LaTaO4 (Cmc21): calculated and measured properties

Volume
- calculated, HSEsol: 13.33 Å³/atom
- calculated, SG4: 13.5 Å³/atom
- calculated, SevenNet-l3i5 (machine-learned potential): 14.05 Å³/atom
- calculated, PET-MAD-S 1.6+D3(BJ) (machine-learned potential): 13.48 Å³/atom
- calculated, PBEsol: 13.49 Å³/atom
- calculated, PET-MAD-S 1.6 (machine-learned potential): 13.62 Å³/atom
- calculated, SevenNet-0+D3(BJ) (machine-learned potential): 13.73 Å³/atom
- calculated, CHGNet 0.3.0 (machine-learned potential): 14.11 Å³/atom
- calculated, HSE06: 13.69 Å³/atom
- calculated, r²SCAN+rVV10: 13.51 Å³/atom
- calculated, PBE: 14.05 Å³/atom
- calculated, r²SCAN+SOC: 13.67 Å³/atom
- calculated, LDA: 13.17 Å³/atom
- calculated, r2SCAN: 13.69 Å³/atom
- expt.: 13.72 Å³/atom (diffraction)
- expt.: 13.63 Å³/atom (diffraction)
- expt.: 13.61 Å³/atom (diffraction)
- expt.: 13.70 Å³/atom (diffraction)